* ordered Al0.5Ga0.5Te0.25Se0.25S0.5, 2D form: BLYP+D3(BJ) (remark: doubtful) ionisation energy 5.21 eV
* ZB InAs: PBE+D3 K0 50 GPa [expt.: bulk modulus 60 GPa (zincblende)]
* Ti3Pb (P63/mmc), (0001) surface, 9.5 Å film: SevenNet-0 (machine-learned potential) γ_surf 1.14 J/m^2
* hexagonal H2CdO2, Ag substituting for Cd, under +1% of biaxial strain in the (0001) plane (on the ordered crystal's own axes), 1 in 6: rev-vdW-DF2 total spin moment per cell 0.999 Bohr magnetons, largest single-site spin moment (m_max) 0.436 Bohr magnetons
* MgZn2O3 (P3m1), Ga substituting for Zn (site 3 of 4), 1 in 12: DFT (PBE) substitution energy -0.09 eV
* (11-20) AlGaNP surface (P3m1), 3.5 Å film: DFT (PBE) conduction band minimum below the vacuum level 3.14 eV
* SnTiBa2O6 (Fm-3m), neutral missing Ba atom, 30-atom cell: DFT (PBE) (remark: doubtful: the moment doesn't fit the electron count, so bands are partly filled on this k-mesh) calculated largest Eg near the Fermi energy 2.881 eV, calculated ε(lowest unoccupied) − ε(highest occupied) 0.000 eV
* beta-Ge3N4 (P63/m), (0001) surface, 4.6 Å film: PET-OMAD-S (machine-learned potential) γ_surf 2.17 J/m^2
* Bi2Sb2Se3Te3, sheet: PW91 ionisation energy 5.54 eV
* HgSn3SeTe3 (Amm2): DFT-LDA V/N 28.6 Å^3/atom
* (10-10) wurtzite InN surface (P63mc), 6.2 Å film: hybrid DFT (HSE06) calculated bandgap energy 1.34 eV [expt.: bulk InN (P63mc): band gap 0.7 eV (approximate)]
* YInGa2Al2N6 (P1): DFT (PBEsol) crystallographic density Dx 5.332 g/cc, mean nearest-neighbour (NN) spacing 1.949 angstrom, a 5.214 angstrom, unit-cell parameter b 5.746 angstrom, c-axis length 5.764 angstrom, average distance between Y and its 4 nearest neighbours 2.270 angstrom
* ordered Al0.6In0.2Ga0.2As (Pm): PET-OMAD-S+D3(BJ) (machine-learned potential) V/N 23.1 Å^3/atom
* ZnAl (P-6m2), Sn substituting for Al, 1 in 18: DFT (PBEsol) (remark: doubtful) DOS within ~0.4 eV of EF 0.326 states/eV per atom
* rock-salt ZrC (Fm-3m), (110) surface, 5.0 Å film: DFT (PBE) mean nearest-neighbour (NN) spacing 2.290 angstrom, vertical distance between the film's topmost and bottommost nuclei 3.192 angstrom, shortest nearest-neighbor distance 2.273 angstrom
* ZrSeTe (P3m1), 2D form, 2 layers: vdW-DF-C09 cleavage energy Ecl 0.45 J/m^2
* BP (P63/mmc): DFT-LDA V/N 15.3 Å^3/atom [expt.: BP (F-43m): volume 11.77 Å³/atom (diffraction)]
* Hf2Ti2CN3 (R3m), neutral Hf vacancy (next to 6 N), 32-atom cell: DFT (PBEsol) avg. 1NN radial relaxation around the defect (+ outward, − inward) 0.078 angstrom, largest atomic shift in the host crystal 0.082 angstrom
* ordered Mg0.8Cd0.2S (R3m), I substituting for S (site 1 of 5), 20% I: DFT (PBE) (remark: doubtful) total spin moment per cell 0.225 Bohr magnetons, largest single-site spin moment (m_max) 0.023 Bohr magnetons
* TiSi (Cmmm), (010) surface, 4.2 Å film: DFT (PBEsol) (remark: doubtful: it includes the strain energy of another functional's geometry) γ_surf 1.28 J/m^2
* (110) rock-salt RbH surface, 8.4 Å film: PBE+D3(BJ) conduction band minimum below the vacuum level 0.93 eV
* ordered W0.5Mo0.5Te2 (P21/m): SCAN (remark: doubtful: it includes the strain energy of another functional's geometry) enthalpy of formation -0.14 eV/atom
* (100) Al4ZnCu surface (I422), 6.1 Å film: PET-OMAD-S (machine-learned potential) γ_surf 1.11 J/m^2
* FeThB4 (Cmmm): PET-OMat-S (machine-learned potential) K0 218 GPa
* K5Ca2P3 (I4/mmm): DFT (PBEsol) enthalpy of formation -0.60 eV/atom
* (010) HfTi2CN2 surface (Imm2), 4.3 Å film: DFT (PBEsol) DOS within ~0.2 eV of EF 0.447 states/eV per atom
* Ga3ScC3 (P-6m2): DFT (PBEsol) DOS within ~0.2 eV of EF 0.562 states/eV per atom
* InSc5N6 (C2/m): DFT (PBE) lowest optical-branch frequency at the BZ center (negative for an imaginary mode) 119.2 cm^-1
* OsO2 (P42/mnm): DFT (r2SCAN) DOS within ~0.4 eV of EF 0.465 states/eV per atom
* ZrMgO3 (R-3): MACE-MPA-0 (machine-learned potential) K0 139 GPa
* (11-20) ordered W0.5Mo0.5N surface (P3m1), 8.7 Å film: DFT (PBE) DOS within ~0.2 eV of EF 0.561 states/eV per atom
* CdI2-type HfS2, 2D form, 1 layer: optB86b-vdW electron effective mass m* 0.42 m_e